Be<sub>5</sub>Zn<sub>7</sub>AsP<sub>7</sub> (P-4m2, tetragonal)
functional: DFT-r2SCAN
E<sub>form</sub>: -0.25 eV/atom

Co2Rh2Be3Si (P-4m2)
functional: DFT-r2SCAN
E<sub>form</sub>: -0.56 eV/atom

ThMg<sub>2</sub>Si<sub>2</sub> (P4/mmm, tetragonal)
functional: DFT-r2SCAN
E<sub>form</sub>: -0.45 eV/atom

LiBaN (P6<sub>3</sub>/mmc, hexagonal)
functional: DFT-r2SCAN
E<sub>form</sub>: -0.35 eV/atom

Mg(BF4)2 (P4/nnc)
functional: DFT-r2SCAN
E<sub>form</sub>: -3.24 eV/atom

corundum-type indium oxide (R-3c, rhombohedral)
functional: DFT-r2SCAN
E<sub>form</sub>: -1.83 eV/atom
experiment: formation enthalpy -925.92 kJ/mol (α, 298 K)

CrB-type HfAl (Cmcm, orthorhombic)
functional: DFT-r2SCAN
E<sub>form</sub>: -0.45 eV/atom
experiment: formation enthalpy -79.79 kJ/mol (direct synthesis calorimetry)

Sc2Ti5B8C3 (P3m1)
functional: DFT-r2SCAN
E<sub>form</sub>: -0.96 eV/atom

ErHf<sub>2</sub>Os<sub>3</sub> (P4/mmm, tetragonal)
functional: DFT-r2SCAN
E<sub>form</sub>: -0.62 eV/atom

TaCo<sub>2</sub>Be (P4/mmm, tetragonal)
functional: DFT-PBEsol
E<sub>form</sub>: -0.22 eV/atom

Zn<sub>8</sub>TeSe<sub>2</sub>S<sub>5</sub> (C2, monoclinic)
functional: DFT-r2SCAN
E<sub>form</sub>: -0.88 eV/atom

HfRuRh<sub>2</sub>In<sub>2</sub> (Cmmm, orthorhombic)
functional: DFT-r2SCAN
E<sub>form</sub>: -0.66 eV/atom

SrCdAsF (P4/nmm, tetragonal)
functional: r2SCAN+rVV10
E<sub>form</sub>: -2.08 eV/atom

Ba3LaN2Br (R3m)
functional: r2SCAN+rVV10
E<sub>form</sub>: -1.20 eV/atom

NiCuAl<sub>3</sub> (P3m1, trigonal)
functional: DFT-PBEsol
E<sub>form</sub>: -0.43 eV/atom

TaAl (R-3m, rhombohedral)
functional: DFT-r2SCAN
E<sub>form</sub>: -0.29 eV/atom
experiment: TaAl (phase not stated): formation enthalpy -19.2 kcal/mol (298 K)

YRu<sub>2</sub>Si<sub>2</sub> (I4/mmm, tetragonal)
functional: DFT-r2SCAN
E<sub>form</sub>: -0.97 eV/atom

La<sub>4</sub>Au<sub>2</sub>O<sub>9</sub> (P-42<sub>1</sub>c, tetragonal)
functional: DFT-r2SCAN
E<sub>form</sub>: -2.60 eV/atom

ZrCuSiAs-type SmMnAsO
functional: DFT-r2SCAN
E<sub>form</sub>: -2.15 eV/atom

Be<sub>3</sub>Ga<sub>8</sub>GeSi<sub>2</sub>B<sub>2</sub>As<sub>16</sub> (P1, triclinic)
functional: DFT-r2SCAN
E<sub>form</sub>: -0.29 eV/atom

RbBeNbO<sub>4</sub> (P31c, trigonal)
functional: DFT-r2SCAN
E<sub>form</sub>: -2.74 eV/atom

Nb<sub>3</sub>BeC (Cmcm, orthorhombic)
functional: DFT-r2SCAN
E<sub>form</sub>: -0.44 eV/atom

Ti<sub>2</sub>Ni<sub>8</sub>IrPtAl<sub>4</sub> (Cmm2, orthorhombic)
functional: DFT-r2SCAN
E<sub>form</sub>: -0.56 eV/atom

Er<sub>2</sub>OsIr (P4/mmm, tetragonal)
functional: DFT-r2SCAN
E<sub>form</sub>: -0.60 eV/atom